DFT results

| Compound | Symmetry | System | measured | Method | Remark | Result |
|---|---|---|---|---|---|---|
| TiWMoCo | Imm2 | - | - | HSE06 hybrid DFT | - | total magnetic moment per atom 0.4 μ_B/atom |
| cubic RuPtP | F4̄3m | biaxially strained by -0.5% in the (110) plane | - | DFT (PBEsol) | - | DOS within ~0.2 eV of EF 0.338 states/eV per atom; average vF 8.535 10⁵ m/s; E_strained − E_unstrained 0.928 meV atom⁻¹; average in-plane stress (tensile positive) -1.923 GPa |
| cubic NbCu₃ | Pm3̄m | with the lattice vectors of NbRu₃ | - | MGGAC | doubtful | DOS within ~0.2 eV of EF 1.655 states/eV per atom; maximum site-projected spin moment 0.003 μB |
| triclinic C₅H₉Br₄Hg₂NO₂ | P1 | - | - | rVV10 | doubtful: the cell isn't fully relaxed | formation energy -0.5 eV atom⁻¹ |
| Sr3V2O8 | R-3m | +0.75% uniaxial strain along [1-100] | unstrained Sr3V2O8 (R-3m): volume 14.10 Å³/atom (diffraction) | MACE-MPA-0 (machine-learned potential) | - | V/N 15 A^3/atom |
| C5H6N2O5 | P-1 | at 6 GPa | - | r2SCAN+D3(BJ) | - | computed Eg (direct) 2.706 eV |
| orthorhombic CsGaTe₂ | Ama2 | +2.25% [100]/[001] shear strain | - | HSE06 hybrid DFT | - | electron effective mass 0.74 m₀ |
| orthorhombic Si₄CSn₃ | Pmm2 | biaxially strained by -1% in the (001) plane | - | HSE06 hybrid DFT | - | computed E_gap 0.0 eV |
| trigonal Zn₇BeSe₇Te | P3m1 | - | - | PET-OMAD-S (machine-learned potential) | - | Voigt–Reuss–Hill shear modulus 28.50 GPa; modulus of elasticity (Hill average) 74.19 GPa; elastic tensor component C11 100.2 GPa; elastic tensor component C12 46.61 GPa; elastic tensor component C13 35.69 GPa; elastic tensor component C33 125.0 GPa |
| triclinic C₁₄H₈Fe₂N₆O₄S₄ | P1̄ | pressurized to 6 GPa | - | r2SCAN+D3(BJ) | doubtful | hole effective mass (harmonic mean over directions) 1.754 m₀ |
| Ti2SiSbTe2 | P-4m2 | on the lattice of Ti2SiAsTe2 | - | DFT-LDA | - | DOS within ~0.2 eV of EF 0.458 states/eV per atom |
| trigonal SrGaSiH | P3m1 | biaxially strained by -2.4% in the (101̄0) plane | - | rev-vdW-DF2 | - | computed Eg (direct) 1.021 eV |
| orthorhombic B₃Al₄As₆Bi | Imm2 | - | - | r2SCAN meta-GGA | - | formation energy -0.1 eV atom⁻¹ |
| K2SF2Cl4 | I4/mmm | on the lattice of K2SeF2Cl4 | - | HSE06 hybrid DFT | - | avg. NN distance rNN 2.380 Å; avg. NN distance at the S site (2 neighbors) 1.771 Å |
| Ti2Rh | I4/mmm | +3% uniaxial strain along [001], other dimensions held | - | revTPSS | - | DOS within ~0.2 eV of EF 0.476 states/eV per atom; average vF 4.053 10⁵ m/s |
| monoclinic PdSi | C2/m | with the lattice vectors of NiSi | - | N12 | - | DOS within ~0.2 eV of EF 0.247 states/eV per atom |
| Np | P4/nmm | +3% biaxial strain in the (001) plane, other dimensions held | - | CHGNet 0.3.0 (machine-learned potential) | doubtful: it relaxed to a cell whose proportions differ from the given one's by over 8%; without LO-TO splitting | highest phonon wavenumber at q = 0 (without LO–TO splitting) 123 cm-1 |
| tetragonal Hf₃Ti₃Ru₄Ir₂ | P4/mmm | - | - | HSE06 hybrid DFT | - | V/N 16 A^3/atom |
| La2Cu2S5 | P42/m | - | - | r2SCAN meta-GGA | - | computed E_gap 0.0 eV |
| cubic NbCu₇ | Fm3̄m | - | - | r2SCAN meta-GGA | - | formation energy 0.2 eV atom⁻¹ |
| monoclinic Hf₃PdSi₃ | C2/m | - | - | DFT (PBEsol) | - | DOS within ~0.4 eV of EF 0.413 states/eV per atom |
| Cd2HgSe3 | P3m1 | - | - | PET-OMAD-S (machine-learned potential) | - | elastic tensor component C44 12.70 GPa; isotropic Poisson ratio (VRH) 0.369; aggregate compressional wave velocity VP 3.301 km/s; vt (polycrystal) 1.504 km/s; Debye temperature ΘD from the average sound velocity 165.5 K |
| cubic Ba₂ZnSeO₆ | Fm3̄m | -1.2% uniaxial strain parallel to [001] | - | r2SCAN meta-GGA | doubtful: the gap is so narrow that the bands may be crossed or inverted | computed E_gap 0.1 eV |
| monoclinic VFe₅S₈ | Pm | pressurized to 20 GPa | - | r2SCAN meta-GGA | - | V/N 13 A^3/atom |
| Zr4FeNiAs2 | Pm | - | - | r2SCAN meta-GGA | - | V/N 18 A^3/atom |
| HfSn2TiS8 | C2/m | +2.4% biaxial strain in the (001) plane | - | r2SCAN meta-GGA | - | V/N 24 A^3/atom |
| AgCu2BiSe4 | I-42m | - | - | r2SCAN meta-GGA | - | elastic tensor component C33 73.67 GPa; elastic tensor component C44 15.93 GPa; isotropic Poisson ratio (VRH) 0.394; aggregate compressional wave velocity VP 3.483 km/s; vt (polycrystal) 1.459 km/s; Debye temperature ΘD from the average sound velocity 168.1 K |
| rhombohedral CuIn₂Bi | R3m | pressurized to 3 GPa | - | r2SCAN meta-GGA | - | ΔV/V -4.771 % |
| tetragonal SrTa₂O₆ | P4/mmm | biaxially strained by -1% in the (001) plane | - | r2SCAN meta-GGA | doubtful | electron effective mass 0.43 m₀ |
| trigonal AuPd₂AgSn₂ | P3m1 | - | - | r2SCAN meta-GGA | - | V/N 18 A^3/atom |
| tetragonal VW₇ | P4/mmm | - | - | r2SCAN meta-GGA | - | DOS within ~0.2 eV of EF 0.358 states/eV per atom; Voigt–Reuss–Hill shear modulus 145.5 GPa; modulus of elasticity (Hill average) 376.6 GPa; elastic tensor component C11 495.2 GPa; elastic tensor component C12 231.1 GPa; elastic tensor component C13 190.9 GPa |
| La2Ni4InSi3 | P-4m2 | -3% uniaxial strain along [100] | - | CHGNet 0.3.0 (machine-learned potential) | - | E_strained − E_unstrained 2.077 meV atom⁻¹; uniaxial stress (tension positive) -1.376 GPa |